Calculated properties

formula & symmetry & system & theory & remark & result & lab value \\
\hline
Na2IrO4 & Pbam & - & r2SCAN+rVV10 & - & cell volume per atom 11.8 Å³ per atom & - \\
LaFe2As2 & I4/mmm & - & r2SCAN meta-GGA & - & modulus of rigidity 38 GPa; Young's modulus (Y) 100 GPa & - \\
Na3TaTe4 & P-43m & - & r2SCAN meta-GGA & - & formation energy per atom -0.76 eV atom⁻¹ & - \\
FePd3B & Pm-3m & - & r2SCAN meta-GGA & - & maximum local moment m_max 3.49 μB; μ0M 0.00 T; magnitude of the spin polarization at the Fermi level 0.0 %; FM stabilisation energy against the most favourable competing order -170 meV per magnetic atom & - \\
Rb5AgSe3 & Cmc2_1 & - & r2SCAN meta-GGA & - & crystal density 3.28 g cm⁻³; energy above the lowest-energy combination of other phases 34 meV per atom; cohesion energy 2.67 eV atom⁻¹ & - \\
LaGdFe2O6 & Pmn2_1 & - & r2SCAN+U & the magnetic order is undecided & maximum local moment m_max 6.87 μB; μ0M 0.00 T; FM stabilisation energy against the most favourable competing order -151.5 meV per magnetic atom & - \\
LiAuI2 & P-42m & - & r2SCAN+rVV10 & - & calculated Eg 1.67 eV & - \\
elemental silicon-II & - & - & r2SCAN meta-GGA & - & crystal density 3.06 g cm⁻³; energy above the lowest-energy combination of other phases 427 meV per atom; cohesion energy 4.24 eV atom⁻¹; D(EF) 0.33 per eV per atom & Si (amorphous): density = 2.3 g/cm³ (298 K); Si (phase not stated): cohesive energy = 108 kcal/mol, or 4.68 eV per atom (heat of atomization at 298 K) \\
Ca9Ge & I4/mmm & - & r2SCAN meta-GGA & - & magnetic moment per atom 0.22 μ_B/atom & - \\
K2CoH7 & P63mc & - & r2SCAN meta-GGA & - & cell volume per atom 11.9 Å³ per atom & - \\
MnGeTe3 & R-3 & - & r2SCAN meta-GGA & - & formation energy per atom -0.27 eV atom⁻¹ & - \\
Y2NiAuAl6 & P4mm & - & r2SCAN meta-GGA & - & crystal density 5.32 g cm⁻³; energy above the lowest-energy combination of other phases 28 meV per atom; cohesion energy 4.40 eV atom⁻¹; D(EF) 0.36 per eV per atom & - \\
NaTbS2 & R-3m & gap: HSE06, wavelength: 589, thickness: 500 & PBE with independent particles and HSE06's gap, at long wavelengths & - & static refractive index in the independent-particle approximation 2.30; IPA birefringence Δn(0) in the static limit 0.129 & - \\
U3O6F & P2_1/m & - & r2SCAN meta-GGA & - & magnetic moment per atom 0.50 μ_B/atom & - \\
Zr5AlSn3 & P63/mcm & - & r2SCAN meta-GGA & - & −ΔE_rxn for F2 uptake 9.81 eV per molecule; first-step F2 uptake by mass 18.1 % & - \\
Ni3S2 & P3221 & - & r2SCAN meta-GGA & - & magnetic moment per atom 0.00 μ_B/atom & - \\
Pb4IF7 & Cmcm & - & a Pourbaix diagram (r2SCAN, with tabulated energies of ions and oxides) & - & maximum fraction of atoms other than O and H dissolved or released as gas at pH 5 to 9 and 0.6 to 1 V 100 %; volume of solid oxygen-containing products normalised to the starting compound's volume, at its greatest Pourbaix instability between pH 5 and 9 and between 0.6 and 1 V 0.0; max. ΔG_pbx (pH 5 to 9, 0.6 to 1 V) 0.16 eV atom⁻¹; base-10 logarithm of the highest molal solubility between pH 5 and 9 and between 0.6 and 1 V -0.30 & - \\
Ni3UO6 & P-1 & - & r2SCAN+rVV10 & - & formation energy per atom -1.99 eV atom⁻¹ & - \\
RbTlBr3 & P2_1/c & - & r2SCAN+rVV10 & - & crystal density 4.68 g cm⁻³; energy above the lowest-energy combination of other phases 117 meV per atom; cohesion energy 2.67 eV atom⁻¹ & - \\
MnTi2Br6 & P-31m & double counting: following, kelvin: 600 & PBEsol+DMFT at 600 K & - & relative spectral weight of the magnetic ions at the poorer edge of that gap 90 % & - \\
FePdF5 & P21/c & - & HSE06 hybrid DFT & - & calculated direct band gap 4.06 eV & - \\
YIrH6 & R-3m & - & r2SCAN meta-GGA & - & B0 85 GPa & - \\
rhombohedral germanium(II) telluride & - & - & r2SCAN meta-GGA & - & modulus of rigidity 24 GPa; Young's modulus (Y) 57 GPa & shear modulus = 20 GPa (resonant ultrasound spectroscopy at room temperature), Young's modulus = 50.9 GPa (resonant ultrasound spectroscopy at room temperature) \\
beta-quartz beryllium difluoride & - & - & r2SCAN meta-GGA & - & formation energy per atom -3.49 eV atom⁻¹ & BeF2 (α (hexagonal, α-quartz type)): formation enthalpy = -245.4 kcal/mol (298 K, calorimetry plus transition enthalpy) \\
Ti2NbGa & I4/mmm & - & r2SCAN meta-GGA & - & crystal density 6.49 g cm⁻³; cohesion energy 4.93 eV atom⁻¹; D(EF) 0.842 per eV per atom & - \\
Li2PbF6 (lithium hexafluoroplumbate(IV)) & P-31m & - & r2SCAN+rVV10 & - & magnetic moment per atom 0.00 μ_B/atom & - \\
ZnHfN2 & P3m1 & - & HSE06 hybrid DFT & - & calculated direct band gap 3.78 eV & - \\
RbZn2(BO3)Cl2 & R32 & - & r2SCAN+rVV10 & - & crystal density 3.00 g cm⁻³; energy above the lowest-energy combination of other phases 22 meV per atom; cohesion energy 4.47 eV atom⁻¹ & - \\
LiOH·H2O & Pmn2_1 & - & optB86b-vdW & - & area-normalized exfoliation energy 38.4 meV/Å² & - \\
CuCrO4 (cupric chromate) & Cmcm & - & DFT (PBE) & - & magnetic moment per atom 0.00 μ_B/atom & - \\
Rb2LiEuCl6 & Fm-3m & - & the Hubbard-I limit (on PBEsol, with multiplets scaled to measurement) & - & energy to transfer an electron from the filled bands into the 4f shell 2.29 eV; lanthanide valence in the Hubbard-I approximation 3 & - \\
Ra2SrMoO6 & R-3 & - & HSE06 hybrid DFT & - & calculated Eg 3.61 eV & - \\